Compound, Space group, Case, Functional, Remark, Highest optical phonon frequency at Γ [cm⁻¹], expt.
Pb₂CdF₆, "I4/mmm, #139", -, DFT (PBE), without LO-TO splitting, 369, -
tetragonal lanthanum niobate, -, +0.5% (001) biaxial strain, PET-MAD-S 1.6+D3(BJ) (machine-learned potential), without LO-TO splitting, 759, "LaNbO4 (C2/c): highest zone-centre phonon 803 cm⁻¹ (at room temperature, by Raman spectroscopy, on a polycrystal)"
GaAl₂BBi₄, "P3m1, #156", -, SevenNet-0 (machine-learned potential), without LO-TO splitting, 327, -
Al₂AsSb, "P-4m2, #115", -1% (001) biaxial strain, DFT (PBE), without LO-TO splitting, 354, -
B1 hafnium carbide, -, -1% (001) biaxial strain, PET-OMat-S (machine-learned potential), without LO-TO splitting, 401, -
PdCu₅Sn₂, "Pmm2, #25", -, PET-OMat-S (machine-learned potential), without LO-TO splitting, 207, -
Ba₄GeBr₄, "P-43m, #215", -, DFT (PBEsol), without LO-TO splitting, 129, -
AlGa3O6, R3, -, DFT (PBE), without LO-TO splitting, 664, -
germanium telluride, -, "atomically thin sheet, -1% in-plane biaxial strain", DFT (PBEsol), without LO-TO splitting, 194, -
Cd₂AsCl, "P3m1, #156", at a pressure of 3 GPa, PET-OMat-S (machine-learned potential), without LO-TO splitting, 211, -
rock-salt TiN, Fm-3m, -, optB86b-vdW, without LO-TO splitting, 527, -
hexagonal WO3, P6/mmm, -, DFT (PBEsol), without LO-TO splitting, 973, -